Ru4Nb3C6 (R-3m) by PET-OMAD-S (machine-learned potential) -> volume 11.3 Å³ per atom
TiSe2 (Pnma) by rev-vdW-DF2 -> volume 22.1 Å³ per atom; vs experimental value: TiSe2 (P-3m1): volume 21.80 Å³/atom (diffraction)
TaAs (I41md), +2% uniaxial strain along [100] by HSE06 -> volume 17.3 Å³ per atom
MgHg₂Zn₂Te₅ (magnesium mercury zinc telluride) (Imm2, orthorhombic) by SevenNet-0+D3(BJ) (machine-learned potential) -> volume 31.8 Å³ per atom
Au₄In₃Sb (gold indium antimonide) (Fmmm, orthorhombic) by r2SCAN -> volume 23.0 Å³ per atom
MgTaCu₄ intermetallic (F4̄3m, cubic) by PET-OMAD-S (machine-learned potential) -> volume 13.4 Å³ per atom
Nb₂W₃Sn intermetallic (Cmmm, orthorhombic) by r2SCAN -> volume 17.2 Å³ per atom
Pb₅SnS₅Se (Pm, monoclinic) by PBEsol -> volume 25.7 Å³ per atom
Au2Ag2In (C2/c) by HSE06 -> volume 18.3 Å³ per atom
GaIn3N3As (P3m1) by PET-MAD-S 1.6 (machine-learned potential) -> volume 17.0 Å³ per atom
Mg₄Sn₂STe₅ (P3m1, trigonal) by HSE03+SOC -> volume 26.9 Å³ per atom
BaAg₂Si (barium silver silicide) (R3m, rhombohedral) by r2SCAN -> volume 25.9 Å³ per atom